Computed values

At the GFN1-xTB (tight binding) level, ordered AlP0.8As0.2 (No. 119) (remark: without LO-TO splitting) shows a highest optical phonon frequency at Γ of 424 1/cm.

At the PBEsol level, Ga2B4N3P3 (No. 21) shows a calculated Eg^dir of 0.342 eV.

According to PBEsol, ScTl2InCl6 (No. 146) (-1.5% [1-100] uniaxial strain) has a c of 18.65 Å, a ρ_calc of 4.250 g/cm^3, a mean nearest-neighbour (NN) spacing of 2.664 Å, a shortest center-to-vertex distance in the Tl coordination polyhedron of 3.127 Å, a first-shell Tl bond distance (max.) of 3.236 Å and an average Poisson strain of 0.798 %.

According to PBE0, LiHg2BSe4 (I-4) (-1.5% biaxial strain in the (001) plane) has a softest optical mode frequency at q = 0 (negative if unstable) of 32.61 1/cm.

At the rigid-ion Morse (force field) level, CaZn2O3 (No. 186) (remark: without LO-TO splitting) shows a highest optical phonon frequency at Γ of 706 1/cm.

According to WC, wurtzite MgSe ((10-10)-plane biaxial strain: -2.4%) has a volume of 25.6 Å³/atom.

According to PET-OMAD-S (machine-learned potential), YIn2GaN4 (No. 6) has a modulus of rigidity (Hill average) of 42.64 GPa, a modulus of elasticity (Hill average) of 115.5 GPa, a Hill-averaged Poisson ratio of 0.355, a longitudinal sound speed in the polycrystalline material of 5.537 km s⁻¹, a transverse sound velocity vt of the polycrystalline aggregate of 2.625 km s⁻¹ and an elastic-constant Debye temperature TD of 357.3 K.

At the PBEsol level, Ti4MoAl3 (No. 139) shows an enthalpy of formation of -0.36 eV/atom.

At the PBEsol+DMFT level, ScRh3B2 (No. 191) shows a largest persistent d-electron local moment in the paramagnet of 0.058 Bohr magnetons, an instantaneous d-shell moment (maximum over sites) of 1.238 Bohr magnetons and a QP mass enhancement of 1.064.

At the PET-OMat-S (machine-learned potential) level, MgO (No. 186) shows a volume of 12.3 Å³/atom. Measurements on MgO (Fm-3m) find a volume of 9.34 Å³/atom (diffraction).

According to PBEsol, MgTiRhIn (No. 216) has a stiffness matrix element C44 of 71.04 GPa, a Hill-averaged Poisson ratio of 0.364, a longitudinal sound speed in the polycrystalline material of 4.982 km s⁻¹, a transverse sound velocity vt of the polycrystalline aggregate of 2.305 km s⁻¹ and an elastic-constant Debye temperature TD of 304.7 K.

At the rVV10 level, ordered In0.5Ga0.5Se0.5Te0.5 (No. 156) ((0001)-plane biaxial strain: -0.5%) shows a softest optical mode frequency at q = 0 (negative if unstable) of 15.82 1/cm.

According to PET-OMat-S (machine-learned potential), Ba4SbI5 (No. 12) has a bulk modulus B of 9 GPa.

According to SevenNet-0+D3(BJ) (machine-learned potential), CsNa2SbO4 (I-42m) has a volume of 18.3 Å³/atom.

At the r2SCAN level, Ni3Zn3Ge (No. 166) shows a ρ_calc of 8.143 g/cm^3, a mean nearest-neighbour (NN) spacing of 2.441 Å, a lattice parameter a of 7.956 Å, a c of 4.965 Å and an average nearest-neighbor distance at the 6-coordinate Ge site of 2.441 Å.

At the PET-OMAD-S (machine-learned potential) level, FeB2 (No. 62) (external pressure of 10 GPa) shows a Tr(κL)/3 at room temperature of 54.48 W/m-K and an average lattice thermal conductivity of the isotopically pure crystal at room temperature of 56.53 W/m-K.